Computed values

AM05 run on RuTiCN (P63mc), fixed RuCrCN cell finished: D(E) averaged from about 0.2 eV below to about 0.2 eV above E_F = 0.451 states/eV per atom
DFT (PBEsol) run on NiFe (R-3m), uniaxial strain ε = +1% along [0001] finished: D(E) averaged from about 0.2 eV below to about 0.2 eV above E_F = 0.889 states/eV per atom, mean carrier speed at the Fermi energy = 3.572 10⁵ m/s, spin polarisation of the electronic states near the Fermi level = -47.30 %, largest single-site spin moment (m_max) = 2.439 Bohr magnetons, ΔE vs. the undeformed cell = 1.090 meV atom⁻¹, uniaxial stress σ (positive in tension) = 3.672 GPa; vs lab value: unstrained NiFe (alloy, Fm-3m): ordered moment = 2.6 μB (for Fe, neutron diffuse scattering)
LDA (VWN) run on NbWS4 (P-6m2) finished: D(E) averaged from about 0.2 eV below to about 0.2 eV above E_F = 0.448 states/eV per atom
DFT (PBE) run on Ti2CN (P4/mmm) finished: D(E) averaged from about 0.2 eV below to about 0.2 eV above E_F = 0.321 states/eV per atom, mean carrier speed at the Fermi energy = 5.910 10⁵ m/s
SCAN run on Mn6AgZnN2 (P4/mmm) finished: D(E) averaged from about 0.2 eV below to about 0.2 eV above E_F = 0.557 states/eV per atom, spin polarisation of the electronic states near the Fermi level = -6.79 %, largest single-site spin moment (m_max) = 3.400 Bohr magnetons
DFT (r2SCAN) run on NbW3C2N2 (Pmm2), +1% biaxial strain in the (001) plane finished: D(E) averaged from about 0.2 eV below to about 0.2 eV above E_F = 0.224 states/eV per atom, ⟨σ_∥⟩ (tension positive) = 8.412 GPa
DFT (PBE) run on FeZn3C4 (Immm) finished: D(E) averaged from about 0.2 eV below to about 0.2 eV above E_F = 0.296 states/eV per atom
DFT (PBE) run on Mo2Co (Fm-3m) (remark: not the ground state) finished: D(E) averaged from about 0.2 eV below to about 0.2 eV above E_F = 1.397 states/eV per atom, mean carrier speed at the Fermi energy = 3.172 10⁵ m/s, spin polarisation of the electronic states near the Fermi level = 4.24 %
DFT (PBEsol) run on CoAuTl2Al2 (R-3m) finished: D(E) averaged from about 0.2 eV below to about 0.2 eV above E_F = 0.564 states/eV per atom
WC run on gamma titanium aluminide, fixed TiGa cell finished: D(E) averaged from about 0.2 eV below to about 0.2 eV above E_F = 0.881 states/eV per atom, mean carrier speed at the Fermi energy = 3.746 10⁵ m/s, polycrystalline shear modulus in the Voigt-Reuss-Hill approximation = 74.83 GPa, Young's modulus (Voigt–Reuss–Hill average) = 190.3 GPa, C11 = 226.2 GPa, C12 = 75.68 GPa; vs lab value: unstrained TiAl (γ, P4/mmm): shear modulus = 70.1 GPa, Young's modulus = 185 GPa (298 K)
WC run on LaPt2Si2 (I4/mmm) finished: D(E) averaged from about 0.2 eV below to about 0.2 eV above E_F = 0.591 states/eV per atom
r2SCAN+rVV10 run on MoSnTe4 (P3m1) finished: D(E) averaged from about 0.2 eV below to about 0.2 eV above E_F = 0.543 states/eV per atom
DFT (PBEsol) run on L12 NbCo3 finished: D(E) averaged from about 0.2 eV below to about 0.2 eV above E_F = 0.986 states/eV per atom, mean carrier speed at the Fermi energy = 2.639 10⁵ m/s, polycrystalline shear modulus in the Voigt-Reuss-Hill approximation = 148.3 GPa, Young's modulus (Voigt–Reuss–Hill average) = 374.4 GPa, C11 = 408.8 GPa, C12 = 189.7 GPa
PBE+D3(BJ) run on Ga2NP (P-6m2) (remark: doubtful) finished: D(E) averaged from about 0.2 eV below to about 0.2 eV above E_F = 0.071 states/eV per atom
PBEsol+D3(BJ) run on rock-salt lutetium bismuthide (Fm-3m), uniaxial strain ε = -0.8% along [111] finished: D(E) averaged from about 0.2 eV below to about 0.2 eV above E_F = 0.153 states/eV per atom, mean carrier speed at the Fermi energy = 8.076 10⁵ m/s, ΔE vs. the undeformed cell = 0.411 meV atom⁻¹, uniaxial stress σ (positive in tension) = -0.532 GPa
PBE+SOC run on B2 MgAg (Pm-3m), under uniaxial strain of +3% in the [110] direction, other dimensions fixed finished: D(E) averaged from about 0.2 eV below to about 0.2 eV above E_F = 0.281 states/eV per atom, mean carrier speed at the Fermi energy = 12.66 10⁵ m/s, ΔE vs. the undeformed cell = 6.920 meV atom⁻¹, uniaxial stress σ (positive in tension) = 3.533 GPa